B20 MnSi was studied in GGA-PBEsol, where its magnetic moment per atom equals 0.5 Bohr magnetons per atom. Experiment gives it a saturation moment per atom of 0.2 μB (cubic B20, single crystal, SQUID magnetometry). Within DFT-LDA, the (100) face of tetragonal Fe-Co-Ni compound FeCoNi in I4mm (4.9 Å thick film) is found to have a magnetic moment per atom of 1.7 Bohr magnetons per atom. Within r²SCAN, the (110) surface of Ru2CoSn in Fm-3m (4.3 Å film) is found to have a magnetic moment per atom of 1.2 Bohr magnetons per atom. tetragonal Fe-Co-Pt-Ni compound FeCoPtNi in P4mm was studied in r²SCAN, where its magnetic moment per atom equals 1.5 Bohr magnetons per atom. In experiments on FeCoPtNi (alloy, Fm-3m), the saturation moment per atom is 1.452 μB (50 K, isothermal magnetization). Within r2SCAN+rVV10, VCo2Sn in Fm-3m is found to have a magnetic moment per atom of 0.8 Bohr magnetons per atom. Measurements on it find a saturation moment per atom of 0.3 μB (L2_1). Within LDA (VWN), Ti3Co3SiGe2 in P-6 is found to have a magnetic moment per atom of 0.0 Bohr magnetons per atom. hexagonal Mn-Bi compound MnBi in P63/mmc was studied in GGA-PBE, where its magnetic moment per atom equals 1.7 Bohr magnetons per atom. When it is measured, the saturation moment per atom is 1.9 μB (low-temperature phase (LTP), low temperature, approximate, magnetometer). Within revPBE, orthorhombic Pt-Fe-Co-Ni compound PtFeCoNi5 in Immm is found to have a magnetic moment per atom of 1.0 Bohr magnetons per atom. Within RPBE, orthorhombic Mn3Co2IrGe6 (manganese cobalt iridium germanide) in Cmmm is found to have a magnetic moment per atom of 0.5 Bohr magnetons per atom. dhcp Co was studied in DFT-LDA, where its magnetic moment per atom equals 1.6 Bohr magnetons per atom. When Co (fcc, Fm-3m) is measured, the saturation moment per atom is 1.75 μB. PrHg2 in P6/mmm was studied in r²SCAN (remark: not the ground state), where its magnetic moment per atom equals 0.9 Bohr magnetons per atom. rhombohedral SnMgTiTe4 (tin magnesium titanium telluride) in R3m was studied in DFT-LDA, where its magnetic moment per atom equals 0.0 Bohr magnetons per atom. The (110) surface of CoPd2Ni in Pmmm (6.4 Å film) was studied in GGA-PBEsol (remark: doubtful: the cells may differ in a second way, such as a distortion that only some of them made, so their differences needn't come from the stated change), where its magnetic moment per atom equals 0.9 Bohr magnetons per atom. Within PBE+U, the (100) surface of rutile VO2 in P42/mnm (11.5 Å film) is found to have a magnetic moment per atom of 0.3 Bohr magnetons per atom. The (10-10) surface of Mn3FeTe4 in P-3m1 (10.6 Å film) was studied in GGA-PBEsol, where its magnetic moment per atom equals 1.6 Bohr magnetons per atom. Within r²SCAN, a (001) film of MnTe2 (about 8 Å thick, with Cr for the outermost Mn) is found to have a magnetic moment per atom of 0.8 Bohr magnetons per atom. A (100)-oriented film of Pd-Ni compound PdNi5 (approximately 8 Å thick, {110} in cubic notation, with cobalt replacing the outermost nickel) was studied in GGA-PBE, where its magnetic moment per atom equals 1.0 Bohr magnetons per atom. The (110) face of B2 TiCo in Pm-3m (4.2 Å thick film) was studied in r²SCAN (remark: doubtful), where its magnetic moment per atom equals 0.0 Bohr magnetons per atom. fcc Ni was studied in GGA-PBE, where its magnetic moment per atom equals 0.6 Bohr magnetons per atom. As measured, it has a saturation moment per atom of 0.616 μB (extrapolated to 0 K). The (001) face of cubic MnS2 (manganese sulfide) in Pa-3 (5.4 Å thick film) was studied in r²SCAN, where its magnetic moment per atom equals 1.0 Bohr magnetons per atom. The (110) face of tetragonal TiCrN2 (titanium chromium nitride) in P4/mmm (8.3 Å thick film) was studied in GGA-PBEsol, where its magnetic moment per atom equals 0.7 Bohr magnetons per atom. The (100) face of tetragonal NaMnP (sodium manganese phosphide) in P4/nmm (9.3 Å thick film) was studied in GGA-PBEsol, where its magnetic moment per atom equals 0.6 Bohr magnetons per atom. The (11-20) face of trigonal Pd-Ni compound PdNi2 in P-3m1 (5.2 Å thick film) was studied in GGA-PBEsol, where its magnetic moment per atom equals 0.6 Bohr magnetons per atom. rhombohedral TiBiFe2O6 (titanium bismuth iron oxide) in R3 was studied in revPBE (remark: not the ground state), where its magnetic moment per atom equals 0.9 Bohr magnetons per atom.